Simulation summary

[PBEsol] cubic Sr2PbHfO6 (Fm-3m): calculated VBM–CBM gap = 2.66 eV
[PBEsol] Ni6AuCu2Sn3 (Immm), +2% biaxial strain in the (100) plane: density of states within about 0.4 eV of the Fermi energy = 0.550 states/eV per atom, strain energy = 7.419 meV/atom, mean in-plane stress σ_∥ (positive = tensile) = 4.220 GPa
[GFN1-xTB (tight binding)] monoclinic Ga4Al3As7 (Cm), (100)-plane biaxial strain: +2.4%: strain energy = 9.106 meV/atom, mean in-plane stress σ_∥ (positive = tensile) = 2.553 GPa
[SCAN] monoclinic Co2PtPdSi4 (Pm) (remark: doubtful: it includes the strain energy of another functional's geometry): formation energy per atom = -0.63 eV atom⁻¹
[PBE] orthorhombic Sr3ZrSn2O9 (Cmmm), (010)-plane biaxial strain: +2%: calculated minimum vertical band gap = 2.594 eV
[PBEsol] low cristobalite (SiO2), +1% uniaxial deformation along [001]: minimum optical phonon frequency ω_min at the Γ point (imaginary modes negative) = 29.92 cm^-1
[PBEsol] trigonal In3Al3N5P (P3m1), in the unit cell of Ga3Al3N5P: density of states within about 0.4 eV of the Fermi energy = 0.033 states/eV per atom
[MACE-MPA-0+D3(BJ) (machine-learned potential)] 2H-SnS2: bulk modulus K = 42 GPa [expt.: bulk modulus = 29 GPa (berndtite, single crystal, linear P-V fit to 5 GPa, static compression)]
[PBE+D3(BJ)] cubic Cs2CdPbBr6 (Fm-3m), (001)-plane biaxial strain: -1%: reciprocal of the direction-averaged inverse hole effective mass = 0.529 m_0, strain energy = 1.326 meV/atom, mean in-plane stress σ_∥ (positive = tensile) = -0.577 GPa
[PBE] spinel ZnCr2S4: formation energy per atom = -0.80 eV atom⁻¹
[PBE] Y4CdAs4S (R3m), +2% uniaxial strain along [0001]: average lateral strain = -0.817 %
[PBE] delafossite ScCuO2 (R-3m), +1.2% uniaxial deformation along [0001]: strain energy = 1.595 meV/atom
[PBE] trigonal CdPbSSe (P3m1), in the unit cell of CdHgSSe: reciprocal of the direction-averaged inverse hole effective mass = 0.632 m_0
[MACE-MPA-0 (machine-learned potential)] Al2InGaSe6 (R3): isotropic shear modulus μ (Hill approximation) = 21.70 GPa, VRH Young's modulus = 58.41 GPa, elastic stiffness constant C11 = 102.4 GPa, elastic stiffness constant C12 = 57.23 GPa, elastic stiffness constant C13 = 37.75 GPa, elastic stiffness constant C33 = 101.1 GPa
[PBE] tetragonal MgCl2 (P4_2/mnm), (001)-plane biaxial strain: -2%: volume per atom = 22.0 A^3/atom [expt.: unstrained MgCl2 (P-3m1): volume = 22.68 Å³/atom (diffraction)]
[PBE] trigonal Cu2AlGaO4 (P-3m1), (0001)-plane biaxial strain: -3%: volume per atom = 10.3 A^3/atom